Computed values

1. In₂GaAlS₆ [Cm]: PBE computed bandgap energy 1.1 eV
2. Li₂InAlSe₄ [I4̄]: PBEsol electron effective mass 0.25 m0
3. Ga₃AlAs₃Sb [Cm], -1.6% strain applied along the [001] axis: GFN1-xTB (tight binding) mean atomic volume 24 Å^3/atom
4. SbFeO₃ [R3c]: r2SCAN net magnetic moment μ 0.0 μ_B/atom
5. Bi₂Sb₂As₃Br₃ [Cm], -2.4% strain applied along the [010] axis: PBE+D3(BJ) unit-cell parameter a 15.38 Å, b lattice parameter 3.956 Å, c-axis lattice parameter 9.236 Å, mass per unit volume 6.656 g/cm^3, mean nearest-neighbour (NN) spacing 2.748 Å, d_min(Bi–first shell) 2.778 Å
6. Sc₃Ga₂N₅ [I4/mmm]: PBE ΔH_f -1.1 eV per atom
7. CdZnTe₂ [P3m1], (0001) plane strained biaxially by -0.8%: PBE mean atomic volume 32 Å^3/atom
8. TaVNb₂O₁₀ [P1], (010) plane strained biaxially by -3%: MACE-MPA-0 (machine-learned potential) energy difference ΔE with respect to the unstrained lattice 16.35 meV per atom, mean in-plane stress (negative in compression) -6.296 GPa
9. LiSr₂CoN₂ [P4₂/mnm], ISPIN = 1: LDA computed bandgap energy 0.0 eV
10. W₅Mo₂ [Fmmm], (001) plane strained biaxially by -1.5%: PBE mean atomic volume 16 Å^3/atom
11. Cd3ZnSe2Te2 [Cm], -3% uniaxial strain along [001], other dimensions held: HSE06@PBE computed bandgap energy 1.3 eV
12. Al2PAs [P-4m2]: PBE (remark: without LO-TO splitting) highest Γ-point phonon frequency 430 1/cm
13. HfTiS₄, ultrathin sheet, +2% in-plane biaxial strain: PET-OMat-S (machine-learned potential) energy difference ΔE with respect to the unstrained lattice 8.164 meV per atom, average in-plane stress σ_2D (+ tensile, − compressive) 1.724 N/m
14. TiVCN [P4/mmm]: PBEsol elastic constant C13 128.5 GPa, elastic constant C33 614.3 GPa, elastic constant C44 185.9 GPa, Poisson's ratio from the Hill-averaged bulk and shear moduli 0.217, longitudinal wave speed c_L in a polycrystal 10.22 km s⁻¹, S-wave velocity of the polycrystalline material 6.144 km s⁻¹
15. HfWN₂ [P3m1]: PBE density of electronic states g(E) within roughly 0.4 eV on either side of the Fermi level 0.327 states/eV per atom
16. Pb₂SSe [P4/nmm], (001) plane strained biaxially by +0.75%: r2SCAN electron effective mass 0.17 m0
17. BiSbS₃ [R3m]: PBE+D3(BJ) bulk elastic modulus 38 GPa
18. SnPbTe2, sheet: GLLB-SC computed bandgap energy 1.4 eV
19. TiTaGe₂Si₂ [F222], (001) plane strained biaxially by -1.6%: LDA unit-cell parameter a 4.754 Å, b lattice parameter 8.210 Å, c-axis lattice parameter 8.737 Å, mass per unit volume 8.381 g/cm^3, mean nearest-neighbour (NN) spacing 2.567 Å, d_min(Ta–first shell) 2.597 Å
20. Li₂CuMn₃O₈ [R3m]: PBEsol net magnetic moment μ 0.6 μ_B/atom
21. BaSr₂VAs₃ [Cmce]: PBE net magnetic moment μ 0.3 μ_B/atom
22. Si₂N₂O [Cmc2₁], (010) plane strained biaxially by +1.5%: PBE unit-cell parameter a 9.100 Å, b lattice parameter 5.508 Å, c-axis lattice parameter 4.971 Å, mass per unit volume 2.670 g/cm^3, mean nearest-neighbour (NN) spacing 1.687 Å, d_min(O–first shell) 1.648 Å; vs experiment: Si2N2O (Cmc21): a = 8.843, b = 5.473, c = 4.835 Å (diffraction, on the paper's own axes); unstrained Si2N2O (orthorhombic, Cmc21): density 2.81 g/cm³ (theoretical density)
23. InGaN₂ [P3m1], -4.5% strain applied along the [11̄00] axis: GFN1-xTB (tight binding) energy difference ΔE with respect to the unstrained lattice 10.19 meV per atom, uniaxial stress (tension positive) -4.814 GPa
24. Ag₂Bi [P6/mmm]: PET-OMAD-S (machine-learned potential) bulk elastic modulus 81 GPa